Calculated properties

## KInS (space group #11), +3% biaxial strain in the (001) plane
r2SCAN+SOC results
average volume per atom: 32 Å³ per atom

## Bi2S3 (space group #167)
rSCAN results
average volume per atom: 28 Å³ per atom
experiment: Bi2S3 (Pnma): volume = 24.91 Å³/atom (diffraction)

## Bi3SbSe6 (space group #160)
r2SCAN+D3(BJ)+SOC results
average volume per atom: 28 Å³ per atom

## ZrGeO4 (space group #65), +0.75% biaxial strain in the (001) plane
SG4 results
average volume per atom: 11 Å³ per atom
experiment: unstrained ZrGeO4 (I41/a): volume = 10.41 Å³/atom (diffraction)

## Ag4Zn2Ga (space group #65)
HSE03 results
average volume per atom: 18 Å³ per atom

## WC-type HfS, +1.2% biaxial strain in the (11-20) plane
mBEEF results
average volume per atom: 17 Å³ per atom

## CuAl2-type Ta2Ni, -2% biaxial strain in the (100) plane
r2SCAN results
average volume per atom: 15 Å³ per atom
experiment: unstrained Ta2Ni (I4/mcm): volume = 15.55 Å³/atom (diffraction)

## LaMnSi3 (space group Fmm2)
LDA results
average volume per atom: 17 Å³ per atom

## AlBNP (space group P3m1), -3% uniaxial strain along [1-100]
SCAN results
average volume per atom: 11 Å³ per atom

## LiCuS (space group #216)
PBEsol results
average volume per atom: 14 Å³ per atom

## ZrRu2Ge (space group #225)
LDA results
average volume per atom: 15 Å³ per atom

## V3Cu (space group Cmmm), at 5 GPa
LDA results
average volume per atom: 12 Å³ per atom